Task: estimate the r2SCAN result for CrFeF6 (R-3) (remark: not the ground state).
Answer: hole effective mass (harmonic mean over directions) 4.995 m_e, ω_max(Γ) of the simulation cell 640.9 cm-1, largest local magnetic moment (spin contribution) 4.191 Bohr magnetons and mixing enthalpy with respect to R-3c CrF3 and R-3c FeF3 -7.453 meV/atom

Q: What does HSE06 give for Li2TlGaTe4 (I-4) (-2% [001] uniaxial strain)?
A: The calculated smallest valence-to-conduction band gap at the same k-point is 1.747 eV.

Q: What does HSE06+D3(BJ) give for SnTe2 (R-3m) (on the lattice of TiTe2)?
A: The calculated band-gap energy is 0.0 eV.

Q: What does rVV10 give for ZrSnS2Te2 (P3m1)?
A: The volume per atom is 28 Å³/atom.

Task: estimate the TPSS result for ordered PbS0.4Te0.6 (C2/m) (remark: doubtful: it includes the strain energy of another functional's geometry).
Answer: E_form -0.4 eV per atom

Task: estimate the r2SCAN result for strontium molybdate (SrMoO4) (Cmcm).
Answer: volume per atom 17 Å³/atom
Experiment gives SrMoO4 (I41/a) a volume of 14.64 Å³/atom (298 K, diffraction).

Task: estimate the vdW-DF-cx result for RbRaF6 (Pm-3) (+2% [001] uniaxial strain).
Answer: volume per atom 18 Å³/atom

Task: estimate the PBEsol+SOC result for ZnCrO3 (R-3).
Answer: near-Fermi-level density of states (DOS, window half-width ≈ 0.2 eV) 0.600 states/eV per atom, largest local magnetic moment (spin contribution) 2.012 Bohr magnetons and largest orbital moment magnitude on any atom 0.040 Bohr magnetons